Simulation summary

crystal  symmetry  case  method  theoretical energy band gap [eV]  expt.
tetragonal Sr₃Au₂O₄Cl₂  I4/mmm, no. 139  -  optB86b-vdW  0.00  -
Na2LiSbSe3  P213  -  HSE06  2.68  -
rhombohedral AgScTe₂  R-3m, no. 166  -  HSE06 with spin-orbit coupling  0.73  -
hexagonal KMgBr₃  P6₃/mmc, no. 194  -  r²SCAN+rVV10  4.56  -
monoclinic Li₂ZnSe₂  P2/m, no. 10  -  HSE06  2.86  -
YGaO3  P63/mmc  -  HSE06  4.39  -
hexagonal BN (boron nitride)  P-6m2, no. 187  -  HSE06  5.26  BN (phase not stated): band gap 6.4 eV (300 K, indirect)
cubic Rb₂ZrBr₆  Fm-3m, no. 225  -  HSE06  3.77  -
tetragonal SrNiSb  I4₁md, no. 109  -  r²SCAN  0.00  -
cubic Zr₄Ni₄Pb₃Bi  P-43m, no. 215  -  r²SCAN  0.00  -
trigonal BiAlCl₆  P-31c, no. 163  -  an optimally tuned hybrid with spin-orbit coupling  4.98  -
triclinic ScSn₄Nb₃O₁₃  P1, no. 1  -  r²SCAN  1.60  -
tetragonal ZrGeO₄ (zirconium germanate)  I4₁md, no. 109  -  HSE06  3.79  -
LiMgN  P4/nmm  -  HSE06  3.49  LiMgN (alloy, Fm-3m): band gap 3.3 eV
hexagonal WBeB  P6₃/mmc, no. 194  -  PBEsol  0.00  -
monoclinic K₂TeI₆ (potassium hexaiodotellurate)  P2₁/c, no. 14  -  HSE06  2.18  optical gap 1.38 eV (optical)
orthorhombic Li(NH₃)I  Cmc2₁, no. 36  -  HSE06  5.15  -
monoclinic InS (indium monosulfide)  C2/m, no. 12  start: r²SCAN  GW (G0W0@r²SCAN)  1.58  InS (β, orthorhombic, Pnnm): band gap 2.07 eV (indirect)
orthorhombic CsNbMoO₆  Ima2, no. 46  -  HSE06  4.17  -
rhombohedral GaBiPo  R-3m, no. 166  -  HSE06  0.00  -
tetragonal Zr₄CoGe  I422, no. 97  -  r²SCAN  0.00  -
PdIn2Te3  P-3m1  -  r²SCAN  0.00  -
monoclinic InMoO₄  C2/m, no. 12  -  r²SCAN+rVV10  0.75  -
tetragonal AlAsO₄ (aluminum arsenate)  I4₁md, no. 109  -  HSE06  3.04  -